Computed values

- strontium telluride [P6_3/mmc], (10-10) slab, 4.0 Å thick film: r2SCAN meta-GGA computed smallest direct gap 2.205 eV; vs measured: bulk SrTe (Fm-3m): smallest direct gap = 3.6 eV (optical spectroscopy)
- AgInSe2 [Pna21]: HSEsol computed smallest direct gap 0.965 eV; vs measured: AgInSe2 (I-42d): band gap = 1.18 eV
- RbZnI3 [C2/m]: r2SCAN meta-GGA computed smallest direct gap 3.640 eV
- RbBa2TaO5 [Immm], (100) slab, 8.1 Å thick film: HSE06 hybrid DFT computed smallest direct gap 3.455 eV
- CsZnInCl6 [P312], (11-20) slab, 9.7 Å thick film: HSE06 hybrid DFT computed smallest direct gap 4.922 eV
- YAlCO [P6_3mc]: GW (G0W0@r2SCAN) computed smallest direct gap 3.239 eV
- Ca2LuSbO6 [R-3]: r2SCAN+D4 computed smallest direct gap 4.736 eV
- SrAlSiH [P3m1]: GW (G0W0@r2SCAN) computed smallest direct gap 1.843 eV